DFT results

| Formula | Symmetry | Method | Bulk modulus B [GPa] | experiment |
|---|---|---|---|---|
| PbAlO(BO3) | Pnma, #62 | PBE+D3 | 82 | - |
| orthorhombic YTiO3 | - | r2SCAN+D4 | 197 | bulk modulus = 163 GPa (orthorhombic perovskite (GdFeO3 type), 295 K, synchrotron powder XRD in diamond-anvil cell) |
| antifluorite Mg2Pb | - | vdW-DF3-opt2 | 36 | bulk modulus = 38.6 GPa (Voigt average from measured stiffnesses) |
| cubic Laves phase LaAl2 | - | BEEF-vdW | 69 | bulk modulus = 69 GPa |
| hcp Co | P63/mmc | revPBE+D3 | 236 | bulk modulus = 190.2 GPa |
| Mn2SiO4 | Pnma | RPBE, Reuss's bound, as under hydrostatic pressure | 37 | bulk modulus = 128 GPa (298 K, isothermal) |
| LiN3 | C2/m | SCAN, Reuss's bound, as under hydrostatic pressure | 36 | bulk modulus = 19.1 GPa (equation of state) |
| zinc-blende InAs | F-43m | rev-vdW-DF2 | 51 | bulk modulus = 60 GPa (zincblende) |